DFT-LDA predicts that Ge3Ni4Si [#31] (uniaxially strained by +3% along [001]) has a lattice constant c of 5.806 Å, a density of 7.944 g/cm³, a mean distance to the nearest neighbour of 2.293 Å, a shortest distance from Ni to its first shell of neighbours of 2.246 Å and a mean transverse strain of -0.962 %.

WC predicts that Fe3Te3Tl [#176] has a net moment of 0.86 μB per atom.

PBE0@PBE gives O3Se3Sr2Zr2 [#47] a calculated smallest direct gap of 2.579 eV.

SevenNet-0 (machine-learned potential) gives NiSiTi [#189] (remark: without LO-TO splitting) a top optical phonon of 341 cm⁻¹.

r²SCAN gives rock-salt tantalum carbide [#225] (under biaxial strain of -2.4% in the (001) plane) a volume of 10.7 Å³ per atom. In experiments on unstrained TaC (Fm-3m), the volume is 11.04 Å³/atom (diffraction).

GGA-PBE predicts that ZnSnO2 [Pm] (at 16 GPa) has a volume of 12.7 Å³ per atom.

GGA-PBE predicts that monoclinic Nb6C5 [C2/m] has a volume of 12.2 Å³ per atom. Measurements on Nb6C5 (C2/m) find a volume of 12.00 Å³/atom (diffraction).

GLLB-SC predicts that AsS3Tl3 [#160] (at 1 GPa) has a hole mass (harmonic mean over directions) of 0.432 m_e.

r2SCAN+rVV10 gives a free-standing 2D crystal of nickel chloride a calculated band gap of 2.34 eV.

rev-vdW-DF2 predicts that Bi3GeSbTe7 [#156] (at 2 GPa) has a change in volume of -4.826 %.

GGA-PBE gives La2NiO6Si [#2] (remark: doubtful) a hole mass (harmonic mean over directions) of 3.499 m_e.

GGA-PBE gives Na6CrP4 [P63mc] a lattice constant a of 9.025 Å and a lattice constant c of 7.088 Å.

GGA-PBE predicts that CuO6Sn2Zn [#8] has a volume of 13.7 Å³ per atom.

PET-MAD-S 1.6 (machine-learned potential) predicts that AlAuB7Ru3 [#6] (under biaxial strain of +1% in the (001) plane) has a volume of 10.2 Å³ per atom.

PET-MAD-S 1.6 (machine-learned potential) predicts that a sheet of MoS2 (+1.5% biaxial strain in its plane) has a lowest optical phonon at the zone centre (negative if imaginary) of 255.5 cm⁻¹.

GGA-PBEsol predicts that cubic LaAlO3 [Pm-3m] (+1.5% biaxial strain in the (110) plane) has a density of 6.479 g/cm³, a mean distance to the nearest neighbour of 2.047 Å, a shortest distance from La to its first shell of neighbours of 2.646 Å, a longest distance from La to its first shell of neighbours of 2.707 Å and a strain normal to the (110) plane of -0.781 %. Experiment gives unstrained LaAlO3 (pseudocubic perovskite, R-3c) a density of 6.51 g/cm³ (single crystal, 298 K).

MACE-MPA-0+D3(BJ) (machine-learned potential) gives SSe3Sn2 [#164] (at 1.5 GPa) a volume of 23.5 Å³ per atom.

GGA-PBEsol gives H3KNb [#221] (+2% (111) biaxial strain, out-of-plane dimension fixed) a lowest optical phonon at the zone centre (negative if imaginary) of 169.8 cm⁻¹.

PET-OMat-S (machine-learned potential) gives Be3HgS2Te2 [#156] a shear modulus (Hill average) of 30.49 GPa, a Young's modulus (Hill average) of 78.08 GPa, an elastic constant C11 of 94.35 GPa, an elastic constant C12 of 42.23 GPa, an elastic constant C13 of 30.48 GPa and an elastic constant C33 of 142.9 GPa.

GGA-PBE gives tetragonal silver gallium sulfide an energy of formation of -0.51 eV per atom. Experiment gives AgGaS2 (I-42d) a formation enthalpy of -302.8 kJ/mol (298 K, EMF).

GGA-PBE gives LiBiO3 [R-3c] an energy of formation of -1.21 eV per atom.

DFT-LDA predicts that BrCs2PRb2 [#166] has a bulk modulus of 11 GPa.

SevenNet-l3i5 (machine-learned potential) predicts that BaSc4Si3 [#123] has a lowest optical phonon at the zone centre (negative if imaginary) of 65.77 cm⁻¹.

WC predicts that Pb3Zr2HfO9 [Pm] has an energy of formation of -2.65 eV per atom.

PET-MAD-S 1.6 (machine-learned potential) gives AgCl2Na [#123] an elastic constant C44 of 9.84 GPa, a Poisson's ratio (Hill average) of 0.350, a longitudinal speed of sound in a polycrystal of 3.846 km/s, a transverse speed of sound in a polycrystal of 1.846 km/s and an elastic Debye temperature of 221.2 K.

PET-OMat-S (machine-learned potential) gives Al4SSe2Te [#8] a volume of 25.1 Å³ per atom.

DFT-LDA predicts that CoFePt [#156] has a density of states within about 0.2 eV of the Fermi level of 1.220 states/eV per atom, a mean Fermi velocity of 2.680 10⁵ m/s, a spin polarisation near the Fermi level of -64.02 % and a largest spin moment on one atom of 2.648 μB.

GGA-PBE predicts that titanium orthosilicate [#216] has a static permittivity of 5.0. As measured, Ti0.5Si0.5O2 (alloy) has a static permittivity of 23 (sol-gel film calcined at 600 C, 0.5 kHz to 13 MHz, approximate).

GGA-PBE predicts that F4Fe3O2 [#31] (remark: not the ground state) has a largest spin moment on one atom of 3.993 μB.

GGA-PBEsol predicts that CN3Ta4 [#166] (at 7.5 GPa) has a density of states within about 0.2 eV of the Fermi level of 0.355 states/eV per atom.

GGA-PBE gives K2OS3Y2 [#6] (remark: doubtful: it includes the strain energy of another functional's geometry) an energy of formation of -2.08 eV per atom.

GGA-PBE predicts that Ti3WSi8 [Amm2] (-1% uniaxial strain along [100]) has a density of states within about 0.4 eV of the Fermi level of 0.429 states/eV per atom, an energy relative to the unstrained cell of 1.075 meV/atom and a uniaxial stress, positive in tension of -2.365 GPa.